{"compound": "Tl4Ga4S3Se5", "space_group": "P3m1", "system": "-1% biaxial strain in the (0001) plane", "method": "PBE+D3(BJ)", "out-of-plane strain ε_⊥ for the (0001) orientation [%]": 0.633}
{"compound": "SnGe7Se5Te3", "space_group": "Pm", "method": "rev-vdW-DF2", "minimum first-shell distance around Se [Å]": 2.558, "maximum first-shell bond length around selenium [Å]": 2.786}
{"compound": "PbSn2Si", "space_group": "R3m", "method": "DFT (r2SCAN)", "mass density [g/cm^3]": 6.004, "mean nearest-neighbor separation [Å]": 2.687, "unit-cell edge length a [Å]": 4.521, "cell length c [Å]": 22.15, "⟨d⟩ from the Pb site to its 4 NNs [Å]": 2.786}
{"compound": "ordered SrI0.25Cl1.75", "space_group": "Pm", "method": "DFT (LDA)", "bulk elastic modulus [GPa]": 46}
{"compound": "TlBGaAl2As5", "space_group": "R3m", "method": "PET-OMat-S (machine-learned potential)", "lowest ω_opt(Γ) (< 0 if imaginary) [cm-1]": 26.29}
{"compound": "MoLiS2", "space_group": "R-3m", "method": "DFT (r2SCAN)", "formation energy from the elements [eV per atom]": -0.92}
{"compound": "Pb3Si4Ge7", "space_group": "Cm", "method": "revTPSS", "density of states within about 0.4 eV of the Fermi energy [states/eV per atom]": 0.119}
{"compound": "Nb2PbBaO6", "space_group": "P4/mmm", "method": "hybrid DFT (HSE06)", "theoretical band-gap energy [eV]": 0.00}
{"compound": "Cs2HfI6 (cesium hafnium iodide)", "space_group": "Fm-3m", "system": "+3% biaxial strain in the (110) plane", "method": "RPBE", "volume [Å³ per atom]": 58.8, "experimental value": "unstrained Cs2HfI6 (Fm-3m): volume 43.46 Å³/atom (diffraction)"}
{"compound": "Ta3VO10", "space_group": "Pm", "system": "+1% biaxial strain in the (001) plane", "method": "PBE0", "theoretical E_g (direct) [eV]": 3.715}
{"compound": "SbInNi2O6", "space_group": "R3", "system": "+3% biaxial strain in the (0001) plane", "method": "PBE+D2", "magnetic moment per atom [μB per atom]": 0.00}
{"compound": "V3O4", "space_group": "Fd-3m", "system": "-1.2% biaxial strain in the (001) plane", "method": "MS2", "magnetic moment per atom [μB per atom]": 1.00}